First-principles data

| Crystal | Symmetry | Case | Theory | Remark | Result | experiment |
|---|---|---|---|---|---|---|
| Ca2Co2BSi | Immm, #71 | -1% biaxial strain parallel to (100) | r2SCAN | - | distance from B to its farthest first-shell neighbor 1.801 Å; strain perpendicular to the (100) plane 0.833 % | - |
| BaAgGa | P4/nmm, #129 | - | PBEsol | - | room-temperature resistivity 62.8 μΩ·cm | - |
| In5Zn | C2/m | - | HSE12s | doubtful: it relaxed to a cell whose proportions differ from the given one's by over 8% | volume per atom 25.1 Å³/atom | - |
| TiB | Cmcm | - | r2SCAN | - | volume per atom 10.6 Å³/atom | TiB (Pnma): volume = 10.67 Å³/atom (diffraction) |
| In4Al3P6Sb | Cm, #8 | - | PBEsol | doubtful | static εr 13.1 | - |
| PbMnBr2I2 | C2/m | - | rVV10 | doubtful | me* 1.43 m_0 | - |
| Sc5Al2N7 | R-3m, #166 | (0001) biaxial strain, ε∥ = +1.5%, ε⊥ = 0 | HSE06 | - | calculated VBM–CBM gap 1.33 eV | - |
| Ba2SrH3O3Br3 | R3, #146 | - | MACE-MPA-0 (machine-learned potential) | - | G_VRH 8.31 GPa; Young's modulus (Voigt–Reuss–Hill average) 22.97 GPa; maximum zone-centre vibrational frequency of the computational cell 3603 cm-1; ΔE_mix vs. P3m1 SrHOBr and P3m1 BaHOBr -2.013 meV/atom; Hill-averaged Poisson ratio 0.382; longitudinal wave velocity of the polycrystalline aggregate 3.276 km s⁻¹ | - |
| Cu3Au-type MnNi3 | - | ε_[001] = +2%, uniaxial | PET-OMat-S (machine-learned potential) | - | E(ε) − E(0) 2.004 meV/atom; σ (uniaxial, tension positive) 2.953 GPa | - |
| CsRbGeBrCl3 | Imm2 | - | PBEsol | doubtful: the cell and its end members may not have kept one structure | ΔE_mix vs. I4mm CsRbGeBr4 and I4mm CsRbGeCl4 12.29 meV/atom | - |
| Mg2CuAlSe4 | I-42m | +1.5% biaxial strain in the (100) plane | r2SCAN | without LO-TO splitting | highest-frequency Γ mode without LO–TO splitting 348 cm-1 | - |
| GdSc4 | I4/mmm | - | r2SCAN | - | volume per atom 26.5 Å³/atom | - |
| CdLaZnIn2 | I-4m2, #119 | - | r2SCAN | - | density 7.333 g/cc; ⟨dNN⟩ 2.919 Å; lattice parameter a 4.567 Å; cell parameter along the c axis 11.87 Å; mean bond length between the Cd site and its 4 nearest neighbours 2.780 Å | - |
| Ba2SrIn2P4 | C2/m, #12 | - | SOGGA | doubtful: the gap is so narrow that the bands may be inverted | hole conductivity effective mass (directional harmonic mean) 0.562 m_0 | - |
| CsRbLi2BrCl3 | Cm | - | r2SCAN | - | lowest optical phonon frequency at Γ (imaginary shown as negative) 38.01 cm-1 | - |
| KCuCl2 | R-3m, #166 | (0001) biaxial strain, ε∥ = +2%, ε⊥ = 0 | r2SCAN | - | static εr 3.4 | - |
| Ir4CuPd5 | P2/m, #10 | - | PET-MAD-S 1.6 (machine-learned potential) | - | polycrystalline transverse sound velocity 2.378 km s⁻¹; Debye characteristic temperature from elastic data 326.3 K | - |
| Ba2LaTaO6 | C2/m | at 5 GPa | PET-MAD-S 1.6 (machine-learned potential) | - | volume per atom 15.6 Å³/atom | - |
| Ba2HgO2Br2 | C2/m, #12 | ε_[001] = -1.2%, uniaxial | r2SCAN | - | calculated VBM–CBM gap 3.94 eV | - |
| InCl3 | C2/m, #12 | - | SevenNet-l3i5+D3(BJ) (machine-learned potential) | - | volume per atom 26.9 Å³/atom | - |
| trigonal Ge2Bi2Te5 | - | - | HISS | - | calculated lowest direct bandgap 1.136 eV | - |
| Ca3Tl3SeS2Cl3 | Cm | - | rVV10 | doubtful | me* 1.22 m_0 | - |
| CaBi2ZrO6 | R-3, #148 | - | MACE-MPA-0 (machine-learned potential) | - | G_VRH 45.50 GPa; Young's modulus (Voigt–Reuss–Hill average) 116.2 GPa; elastic stiffness c11 161.8 GPa; elastic stiffness c12 77.36 GPa; elastic stiffness c13 40.41 GPa; elastic stiffness c33 146.6 GPa | - |
| Ni3Si | Pm-3m, #221 | - | HSE06 | - | electronic density of states near the Fermi level (within about 0.2 eV) 0.331 states/eV per atom; mean Fermi velocity ⟨vF⟩ 1.929 10⁵ m/s | - |
| CoMn | Pm-3m, #221 | - | PBEsol | - | magnetization M 2.00 μ_B/atom | - |
| ordered W0.75Mo0.25SO | Pm, #6 | uniaxially strained by -3% along [100], zero transverse strain | HSE06+D3(BJ) | - | calculated VBM–CBM gap 1.56 eV | - |
| Mg2Cd2Zn2TeSe5 | Pm, #6 | - | PET-OMat-S (machine-learned potential) | - | incompressibility 44 GPa | - |
| LaPd4Zn | Cmmm | -4.5% biaxial strain in the (100) plane | HSE06 | - | electronic density of states near the Fermi level (within about 0.2 eV) 0.247 states/eV per atom; E(ε) − E(0) 49.40 meV/atom; mean biaxial stress (tension positive) -9.852 GPa | - |
| K3BO3 | P63/m, #176 | using the Tl3BO3 cell parameters | r2SCAN | - | static εr 3.7 | - |
| MgCdSSe | P63mc | - | PBEsol | - | me* 0.14 m_0 | - |
| ordered Na2Se0.5S0.5 | Pmmn, #59 | m/n superlattice, m = 2, n = 2 | PET-MAD-S 1.6+D3(BJ) (machine-learned potential) | - | incompressibility 28 GPa | - |
| Zr3Cu4Si2 | P-62m, #189 | - | HISS | - | electronic density of states near the Fermi level (within about 0.2 eV) 0.286 states/eV per atom | - |